Calculated properties

With AK13, we obtain for GaTaO$_4$ (gallium tantalum oxide) in Cmmm a calculated energy band gap of 2.72 eV. In experiments on GaTaO4 (P2/c), the band gap is 4.61 eV (powder, diffuse reflectance).